DFT results

With LAK, we obtain for K2IBr [P4/mmm] a volume of 40.0 Å³ per atom.
Measurements on PbGeO3 (phase not stated) find a density of 6.54 g/cm³ (single crystal). With DFT-PBEsol, we obtain for PbGeO3 [Pm-3m] a lattice parameter along the a axis of 3.841 Å, a volumetric mass density of 9.604 g/cm^3 and a mean NN distance of 2.080 Å.
In the lab, unstrained Mo2SbS2 (P21/m) shows a volume of 18.68 Å³/atom (diffraction). Calculations on Mo2SbS2 [P21/m] (-1% uniaxial strain parallel to [001]) with DFT-PBE yield a volume of 19.2 Å³ per atom.
With DFT-PBEsol, we obtain for InBNSb [P3m1] (ε_biax = +1.5% in the (11-20) plane, all other strains zero) (remark: doubtful) a Fermi-surface average of vF of 3.664 10⁵ m/s.
In experiments on BaTiO3 (tetragonal, P4mm), the smallest direct gap is 3.05 eV (single crystal, 298 K, from k^2 extrapolation, optical absorption edge). With GW (G0W0 from PBE), we obtain for orthorhombic perovskite BaTiO3 a calculated minimum vertical band gap of 3.786 eV.
Calculations on Na3SbSe3 [P213] with HSE06@PBE yield a calculated energy gap of 2.67 eV.
With GFN1-xTB (tight binding), we obtain for ordered GaP0.25As0.5Sb0.25 [Pm] a VRH shear modulus G of 28.54 GPa, an aggregate Young's modulus Y (VRH) of 73.79 GPa, a Hill-averaged Poisson ratio of 0.293, a calculated Vickers hardness (empirical relation) of 4.309 GPa, a polycrystalline longitudinal sound velocity of 4.475 km/s and a S-wave velocity of the polycrystalline material of 2.422 km/s.
With DFT-PBEsol, we obtain for TaWO5 [Amm2] a ΔEf of -2.45 eV per atom.